{"formula": "MgCd2WO6", "sg": "R3, no. 146", "case": "cell parameters taken from MgZn2WO6", "xc": "PBEsol", "remark": "without LO-TO splitting", "highest Γ-point phonon frequency [cm-1]": 873}
{"formula": "delta′-NbN", "case": "ε_[0001] = -1.6%, uniaxial", "xc": "r²SCAN", "remark": "without LO-TO splitting", "highest Γ-point phonon frequency [cm-1]": 681}
{"formula": "TaRh2Al", "sg": "Fm-3m, no. 225", "xc": "MACE-MPA-0 (machine-learned potential)", "remark": "without LO-TO splitting", "highest Γ-point phonon frequency [cm-1]": 245}
{"formula": "PtGe", "sg": "P213, no. 198", "xc": "HSE06", "remark": "without LO-TO splitting", "highest Γ-point phonon frequency [cm-1]": 192}
{"formula": "TiMo3C2N2", "sg": "I4/mmm, no. 139", "xc": "PET-MAD-S 1.6 (machine-learned potential)", "remark": "without LO-TO splitting", "highest Γ-point phonon frequency [cm-1]": 530}
{"formula": "Cd4MgBeSe5Te", "sg": "Cm, no. 8", "xc": "HSE06", "remark": "without LO-TO splitting", "highest Γ-point phonon frequency [cm-1]": 474}
{"formula": "Au3Rh", "sg": "Pm-3m", "xc": "PBEsol", "remark": "without LO-TO splitting", "highest Γ-point phonon frequency [cm-1]": 182}
{"formula": "NiSn", "sg": "P63/mmc, no. 194", "case": "ε_[0001] = +0.75%, uniaxial", "xc": "HSEsol", "remark": "without LO-TO splitting", "highest Γ-point phonon frequency [cm-1]": 268}
{"formula": "Al2InGaNSb3", "sg": "Amm2, no. 38", "xc": "r²SCAN", "remark": "without LO-TO splitting", "highest Γ-point phonon frequency [cm-1]": 921}
{"formula": "Li3PTeSe3", "sg": "Cm, no. 8", "case": "under biaxial strain of +0.75% in the (100) plane", "xc": "PBEsol", "remark": "without LO-TO splitting", "highest Γ-point phonon frequency [cm-1]": 419}
{"formula": "chalcostibite CuSbS2", "sg": "Pnma, no. 62", "case": "under biaxial strain of -1% in the (001) plane", "xc": "PBEsol", "remark": "without LO-TO splitting", "highest Γ-point phonon frequency [cm-1]": 348, "measured": "CuSbS2 (orthorhombic chalcostibite, Pnma): highest zone-centre phonon 332 cm⁻¹ (film, Raman spectroscopy)"}
{"formula": "In2Ga2PAs3", "sg": "P3m1, no. 156", "xc": "r²SCAN", "remark": "without LO-TO splitting", "highest Γ-point phonon frequency [cm-1]": 330}
{"formula": "Mg2Pd3Sb", "sg": "P-3m1, no. 164", "case": "under biaxial strain of -2.4% in the (0001) plane", "xc": "r²SCAN", "remark": "without LO-TO splitting", "highest Γ-point phonon frequency [cm-1]": 280}
{"formula": "KSnH", "sg": "Ama2, no. 40", "case": "biaxially strained by -3% in the (001) plane, cell otherwise fixed", "xc": "r²SCAN", "remark": "without LO-TO splitting", "highest Γ-point phonon frequency [cm-1]": 1557}
{"formula": "Mg3Ga2O6", "sg": "R3m, no. 160", "case": "under biaxial strain of -0.8% in the (0001) plane", "xc": "PBEsol", "remark": "without LO-TO splitting", "highest Γ-point phonon frequency [cm-1]": 684}
{"formula": "NbCu2", "sg": "I4/mmm, no. 139", "xc": "PET-OMat-S (machine-learned potential)", "remark": "without LO-TO splitting", "highest Γ-point phonon frequency [cm-1]": 211}